zirconium titanium chromium nitride (ZrTi2Cr2N5) (space group R3m, no. 160) / GGA-PBE / net magnetization: 0.43 Bohr magnetons per atom
HfMn3Fe3SiGe5 (space group P2, no. 3) / GGA-PBEsol / net magnetization: 0.72 Bohr magnetons per atom
lithium chromium iron oxide (Li3Cr2Fe2O8) (space group C2/m, no. 12) / PBE+U / net magnetization: 1.00 Bohr magnetons per atom
intermetallic Fe5Co2Ni3 (space group P4/mmm, no. 123) / rev-vdW-DF2 / net magnetization: 1.78 Bohr magnetons per atom
molybdenum titanium telluride (MoTiTe4) (space group P4/mmm, no. 123), -1.5% isotropic strain within the (001) plane / vdW-DF-cx / net magnetization: 0.32 Bohr magnetons per atom
CoSO4 (space group Cmcm), spins alternating (001) planes / GGA-PBE / net magnetization: 0.00 Bohr magnetons per atom
intermetallic Pd2Co7Sn3 (space group P3m1, no. 156) / WC / net magnetization: 0.77 Bohr magnetons per atom
indium cobalt bismuth sulfide (InCo3BiS2) (space group R-3m, no. 166), +3% biaxial strain parallel to (0001), zero out-of-plane strain / GGA-PBE / net magnetization: 0.14 Bohr magnetons per atom
CoNi2Ti2As4 (space group Cmce) / GGA-PBE / net magnetization: 0.00 Bohr magnetons per atom
PtCo3GeS2 (space group R-3m, no. 166), cell parameters taken from PtCo3SnS2 / RPBE / net magnetization: 0.47 Bohr magnetons per atom
magnesium chromium telluride (MgCr2Te4) (space group Fd-3m, no. 227), pressure: 5 GPa / r2SCAN+rVV10 / net magnetization: 0.86 Bohr magnetons per atom
CuBr2 (space group P-3m1) / rev-vdW-DF2 / net magnetization: 0.33 Bohr magnetons per atom
Zr4Cr4Si5P2 (space group I4/mmm) / GGA-PBE / net magnetization: 0.00 Bohr magnetons per atom
Y2Co8GaAl (space group Cmmm) / GGA-PBE / net magnetization: 0.68 Bohr magnetons per atom
LiMoP2O8 (space group P21/c, no. 14) / DFT-LDA / net magnetization: 0.08 Bohr magnetons per atom
SrCoSi2O6 (space group C2/c, no. 15) / r²SCAN / net magnetization: 0.30 Bohr magnetons per atom
Sb2V4O11 (space group C2/m) / r²SCAN / net magnetization: 0.23 Bohr magnetons per atom
copper aluminum chromium sulfide (CuAlCr4S8) (space group F-43m, no. 216) / rSCAN / net magnetization: 0.86 Bohr magnetons per atom
calcite-type VBO3 (space group R-3c), +2.4% biaxial strain in the (0001) plane, other dimensions held / GGA-PBE / net magnetization: 0.40 Bohr magnetons per atom [expt.: unstrained VBO3 (R-3c): net moment = 0.362 μB/atom (from static magnetisation)]
SrCo2As2O8 (space group P-1) / PBE+U / net magnetization: 0.00 Bohr magnetons per atom
Mn6RuPtC2 (space group P4/mmm) / DFT-LDA (remark: doubtful) / net magnetization: 0.62 Bohr magnetons per atom
La2FeAlO6 (space group P4/mmm) / GGA-PBE / net magnetization: 0.24 Bohr magnetons per atom
intermetallic RuNiCu2 (space group Cm, no. 8), +2% biaxial strain parallel to (100), zero out-of-plane strain / GGA-PBE / net magnetization: 0.18 Bohr magnetons per atom
intermetallic Mn2PtNi5 (space group P4/mmm, no. 123) / DFT-LDA / net magnetization: 1.14 Bohr magnetons per atom
intermetallic MnPtAgSn (space group F-43m, no. 216) / r2SCAN+rVV10 / net magnetization: 1.07 Bohr magnetons per atom
manganese cobalt arsenide (MnCoAs4) (space group P2/m, no. 10) / DFT-LDA / net magnetization: 0.12 Bohr magnetons per atom
manganese indium carbide (Mn3InC) (space group Pm-3m, no. 221), cell parameters taken from Ti3InC / GGA-PBEsol / net magnetization: 1.88 Bohr magnetons per atom
chromium titanium hafnium nitride (CrTi2HfN4) (space group Pmmm, no. 47), +2% isotropic strain within the (001) plane / GGA-PBE / net magnetization: 0.23 Bohr magnetons per atom
CoAl (space group C2/m), +1% biaxial strain in the (010) plane / GGA-PBE / net magnetization: 0.15 Bohr magnetons per atom
CaMnO2 (space group I41/amd) / r²SCAN / net magnetization: 0.00 Bohr magnetons per atom
strontium ruthenium tin oxide (Sr2RuSnO6) (space group I4/m, no. 87) / LDA (VWN) / net magnetization: 0.20 Bohr magnetons per atom
RhCo3 (space group R-3m) / r²SCAN / net magnetization: 1.61 Bohr magnetons per atom